LaNi5In (P63/mmc): calculated and measured properties

### Lattice constant a
| source | value | notes |
|---|---|---|
| PBE | 4.945 Å | calculated |
| expt. | 4.957 Å | single crystal, single-crystal X-ray diffraction |

### Lattice constant c
| source | value | notes |
|---|---|---|
| PBE | 19.93 Å | calculated |
| expt. | 19.969 Å | single crystal, single-crystal X-ray diffraction |